DFT results

[PBE] Fe3NiS4, nanosheet (remark: doubtful): work function = 4.54 eV
[PBE] CaF2-type cobalt disilicide, (110)-oriented surface, d_slab = 9.5 Å: work function = 4.89 eV [measured: CoSi2 (Fm-3m): work function = 4.4 eV (approximate mid-value of reported values)]
[r2SCAN+rVV10] monoclinic ZrO2 (space group P21/c), F substituting for O (3-fold site), 1 in 16 (remark: doubtful: it includes the strain energy of another functional's geometry): substitution energy = 1.18 eV
[LDA] Ni3Sn2Sb2 (space group C2/m): density of states within about 0.2 eV of the Fermi level = 0.403 states/eV per atom
[PBEsol] In2AlAs2Sb (space group P3m1), tellurium substituting for antimony, on 1 of 4 sublattice sites: lattice constant a = 4.326 Å, lattice constant c = 10.62 Å, mean distance from the doped site to its 4 nearest neighbours = 2.876 Å, change in volume per atom = 1.038 %
[HSE06] cesium iodate (CsIO3) (space group R3m): calculated widest gap near the Fermi level = 4.301 eV, calculated gap between filled and empty levels = 4.301 eV [measured: band gap = 4.2 eV (powder)]
[r2SCAN+D3(BJ)] BiSb5Te9 (space group Cm), nanosheet, 2 ML: electron affinity = 4.28 eV
[r²SCAN] ordered Zr0.5Ti0.5O2 (space group I-4m2), tantalum substituting for titanium, -1% (001) epitaxial strain, dopant fraction 1/5: calculated widest gap near the Fermi level = 3.270 eV, calculated gap between filled and empty levels = 0.000 eV [measured: undoped Zr0.5Ti0.5O2 (alloy, Pbcn): band gap = 3.65 eV (diffuse reflectance at room temperature)]
[PBE] Si2CGe (space group Pmn21), (100) surface, 5.2 Å film: density of states within about 0.2 eV of the Fermi level = 0.452 states/eV per atom
[PBE] BaNi2As2 (space group C2/m), (110)-oriented surface, d_slab = 11.8 Å: surface energy = 0.57 J/m²
[PBEsol] HfSTe, nanosheet (remark: doubtful): work function = 4.68 eV
[PBE0] YGaO3 (space group R3c): calculated band gap = 6.33 eV